Computed values

Y2Sc4InN7 (yttrium scandium indium nitride) (#8) (under uniaxial strain of -1.5% in the [100] direction) was studied in PET-OMAD-S (machine-learned potential), where its strain energy per atom equals 2.483 meV per atom and its uniaxial stress (tension positive) equals -4.465 GPa. Bi1 S3 Sb1 (#160) was studied in r²SCAN+D4, where its ΔEf equals -0.38 eV atom⁻¹. LiPt3 (Pm-3m) was studied in DFT-PBEsol, where its DOS near EF (about ±0.2 eV) equals 0.580 states/eV per atom, its avg. Fermi velocity vF equals 5.144 10⁵ m/s, its G_Hill equals 98.54 GPa, its polycrystalline Young's modulus (Hill) equals 256.3 GPa, its second-order elastic constant C11 equals 304.0 GPa and its second-order elastic constant C12 equals 168.8 GPa. A sheet of PtSn2S6 was studied in DFT (LDA), where its conduction band minimum below the vacuum level equals 5.11 eV. NaCl-type cadmium(II) telluride was studied in DFT (LDA), where its DOS near EF (about ±0.2 eV) equals 0.474 states/eV per atom and its avg. Fermi velocity vF equals 5.715 10⁵ m/s. SiO2 (C2/c) (+1.6% biaxial strain in the (010) plane, other dimensions held) was studied in DFT-PBEsol, where its computed bandgap energy equals 5.34 eV. Experimentally, unstrained SiO2 (amorphous, fused silica) has a band gap of 8.9 eV. Within PET-OMAD-S (machine-learned potential), Ge5 N8 Si1 (#6) (+3% isotropic strain within the (001) plane) is found to have a mean atomic volume of 12.5 A^3/atom. C1 Mo1 N3 Ta1 V2 (#156) (-1.2% isotropic strain within the (0001) plane) was studied in DFT-PBE, where its mean atomic volume equals 9.6 A^3/atom. Sr2PbTi3O9 (strontium lead titanium oxide) (#123) (+0.5% isotropic strain within the (001) plane) was studied in PET-MAD-S 1.6 (machine-learned potential), where its strain energy per atom equals 0.658 meV per atom and its average in-plane stress (tensile positive) equals 1.742 GPa. Ge1 N8 Si2 Sn1 Zn4 (#1) was studied in HSE06@PBE, where its computed bandgap energy equals 3.32 eV. Within rev-vdW-DF2, boron nitride (#42) (ε = -3% along [010], all other strain components zero) is found to have a CBM effective mass of 0.46 mₑ. Within MACE-MPA-0 (machine-learned potential), cesium hexaiodostannate(IV) double perovskite (+1% isotropic strain within the (110) plane) is found to have a mean atomic volume of 48.8 A^3/atom. Experimentally, unstrained Cs2SnI6 (Fm-3m) has a volume of 43.67 Å³/atom (293 K, diffraction). Er3Ni13B2 (P6/mmm) was studied in DFT-PBE, where its ΔEf equals -0.45 eV atom⁻¹. TiNbN2 (titanium niobium nitride) (#166) was studied in DFT-r2SCAN, where its density ρ equals 6.920 g/cm3, its mean nearest-neighbour distance equals 2.140 Å, its cell length a equals 3.042 Å, its cell length c equals 15.16 Å and its smallest separation between any niobium atom and another atom equals 2.213 Å. Within revTPSS, SrAl2PbO6 (strontium aluminum lead oxide) (#123) (external pressure of 16 GPa) is found to have a DOS near EF (about ±0.2 eV) of 0.389 states/eV per atom. RhCu2 (P-3m1) (on the lattice of RhCo2) was studied in DFT (LDA), where its DOS near EF (about ±0.2 eV) equals 0.753 states/eV per atom and its avg. Fermi velocity vF equals 4.085 10⁵ m/s.